{"formula": "Ge15C", "sg": "P1, No. 1", "case": "neutral missing germanium atom (site 2 of 15), 32-atom simulation cell", "xc": "r2SCAN", "remark": "doubtful: the result may have an error that comes from the set-up or the analysis", "mean outward relaxation of the nearest neighbours around the defect [Å]": 0.478}
{"formula": "Pt3Ti3Sc2Y", "sg": "Amm2, No. 38", "xc": "rev-vdW-DF2", "D(E) averaged from about 0.4 eV below to about 0.4 eV above EF [states/eV per atom]": 1.007}
{"formula": "Bi2In3Au9Sb", "sg": "R3, No. 146", "xc": "r2SCAN", "formation energy from the elements [eV/atom]": -0.06}
{"formula": "(100) Fe4ScP2 surface", "sg": "P4_2/mnm, No. 136", "case": "film 10.2 angstroms in thickness", "xc": "HISS", "D(E) averaged from about 0.2 eV below to about 0.2 eV above EF [states/eV per atom]": 0.247, "spin polarization around the Fermi energy [%]": -7.72, "largest single-site spin moment (m_max) [μ_B]": 3.104}
{"formula": "(0001) CuAg8 surface", "sg": "R-3, No. 148", "case": "film 6.9 angstroms in thickness", "xc": "PBEsol", "remark": "doubtful", "D(E) averaged from about 0.2 eV below to about 0.2 eV above EF [states/eV per atom]": 0.260}
{"formula": "ordered Bi2S1.5Te1.5", "sg": "Cm, No. 8", "xc": "HSE06+D3(BJ)", "calculated VBM–CBM gap [eV]": 0.65, "expt.": "Bi2S1.5Te1.5 (alloy, R-3m): band gap 0.2 eV (ARPES at 10-80 K)"}
{"formula": "(001) NiScMg surface", "sg": "Cmcm, No. 63", "case": "film 5.7 angstroms in thickness", "xc": "PBEsol", "work function Φ [eV]": 3.68}
{"formula": "LiAlSe2 (lithium aluminum selenide)", "sg": "Pna2_1, No. 33", "case": "neutral missing aluminum atom, 32-atom simulation cell", "xc": "r2SCAN", "total spin magnetic moment of the cell [μ_B]": 1, "largest single-site spin moment (m_max) [μ_B]": 0.264}
{"formula": "Hf3ScTe8", "sg": "C2/m, No. 12", "case": "neutral nitrogen interstitial defect, 24-atom cell, μi = μi(pure element)", "xc": "optB88-vdW", "remark": "doubtful: it includes the strain energy of another functional's geometry", "defect formation energy [eV]": 0.10}
{"formula": "hexagonal gadolinium(III) oxide", "sg": "P-3m1, No. 164", "xc": "r2SCAN", "calculated max. energy gap near EF [eV]": 4.153, "calculated energy of the lowest unoccupied state relative to the highest occupied state [eV]": 4.153, "expt.": "Gd2O3 (Ia-3): band gap 5.4 eV (at an unstated temperature)"}
{"formula": "ScSi2TaO8", "sg": "I-4m2", "xc": "mBJ", "harmonic mean of the directional hole effective masses [m_e]": 2.815}
{"formula": "Bi4Sn4Rb3Cs", "sg": "Cm, No. 8", "xc": "vdW-DF", "remark": "doubtful: it includes the strain energy of another functional's geometry", "mixing energy relative to CsSnBi and RbSnBi in the P63mc structure [meV/atom]": 1.031}
{"formula": "MoTaS2Se2", "sg": "P3m1, No. 156", "case": "neutral molybdenum interstitial, 36-atom cell, μi = μi(pure element)", "xc": "HSE06", "remark": "doubtful: it includes the strain energy of another functional's geometry", "defect formation energy [eV]": 2.85}
{"formula": "KAlS2", "sg": "C2/c", "xc": "HSE06", "avg. distance from S to its 2 NNs [Å]": 2.254}
{"formula": "MgSn4ZnO6", "sg": "Cm", "case": "sheet, 1 layer", "xc": "HISS", "calculated minimum direct energy gap [eV]": 3.583}
{"formula": "Ni3C", "sg": "R-3c", "case": "O substituting for C, 1 in 8", "xc": "PBEsol", "substitution energy E_sub [eV]": -0.53}
{"formula": "Zr4ScN4", "sg": "I4/m, No. 87", "case": "yttrium substituting for scandium, substitution level 1/4", "xc": "r2SCAN", "substitution energy E_sub [eV]": 0.54}
{"formula": "MgMoPd6", "sg": "P4/mmm", "case": "Cu substituting for Pd (next to 4 Mo and 8 Pd), 1 in 24", "xc": "r2SCAN", "spin polarization around the Fermi energy [%]": 31.68}
{"formula": "ordered Sn0.8Ge0.2Te", "sg": "C2/m, No. 12", "case": "neutral tin-on-tellurium antisite defect (site 1 of 3), 30-atom cell, μi = μi(pure element)", "xc": "PBEsol", "remark": "doubtful", "defect formation energy [eV]": 1.01}
{"formula": "NbCrBa2O6", "sg": "Fm-3m, No. 225", "xc": "rSCAN", "remark": "not the ground state", "calculated VBM–CBM gap [eV]": 1.81}
{"formula": "(110) ZnCoTi2 surface", "sg": "P4/mmm, No. 123", "case": "film 6.3 angstroms in thickness", "xc": "SOGGA", "work function Φ [eV]": 4.23}
{"formula": "Ta3CSe3", "sg": "R-3, No. 148", "case": "free-standing 2D crystal, thickness of 2 layers", "xc": "LDA", "calculated VBM–CBM gap [eV]": 0.00}
{"formula": "B20 CrGe", "sg": "P213", "case": "(001) surface, 4.7 Å film", "xc": "PBEsol", "surface energy per unit area [J m-2]": 1.42}
{"formula": "Y3MgBa3Se8", "sg": "R-3m, No. 166", "case": "bromine substituting for selenium (6-fold site), substitution level 1/16", "xc": "r²SCAN+SOC", "D(E) averaged from about 0.4 eV below to about 0.4 eV above EF [states/eV per atom]": 0.245}
{"formula": "Ga2Al6N4Sb3As", "sg": "Cm", "xc": "PBEsol", "avg. distance from Sb to its 5 NNs [Å]": 2.790, "avg. distance from As to its 5 NNs [Å]": 2.687}
{"formula": "(11-20) VCrTlI6 surface", "sg": "P312, No. 149", "case": "film 3.5 angstroms in thickness", "xc": "HSE06", "net magnetic moment μ [Bohr magnetons per atom]": 0.67}
{"formula": "cubic perovskite caesium cadmium chloride", "case": "neutral missing cesium atom, 35-atom simulation cell", "xc": "DD-RSH-CAM", "calculated energy of the lowest unoccupied state relative to the highest occupied state [eV]": 0.000}
{"formula": "wolframite-type magnesium tungsten oxide", "case": "rhodium substituting for magnesium, substitution level 1/4", "xc": "r²SCAN+rVV10", "substitution energy E_sub [eV]": 6.07}
{"formula": "Mg3RuO6", "sg": "R-3", "case": "Os substituting for Ru (site 2 of 2), 1 in 4", "xc": "HSE06", "total spin magnetic moment of the cell [μ_B]": 8, "largest single-site spin moment (m_max) [μ_B]": 2.201}
{"formula": "(010) In2Ni2Ca surface", "sg": "C2/m, No. 12", "case": "film 9.9 angstroms in thickness", "xc": "PET-OMat-S (machine-learned potential)", "surface energy per unit area [J m-2]": 0.94}
{"formula": "Hf2PdGe2", "sg": "P4/mbm", "case": "In substituting for Ge, 1 in 12", "xc": "BEEF-vdW", "D(E) averaged from about 0.4 eV below to about 0.4 eV above EF [states/eV per atom]": 0.435}
{"formula": "MgSc2Ge2", "sg": "P4/mbm", "case": "(100) surface, 13.9 Å film", "xc": "HSE06", "remark": "doubtful: it includes the strain energy of another functional's geometry", "surface energy per unit area [J m-2]": 1.46}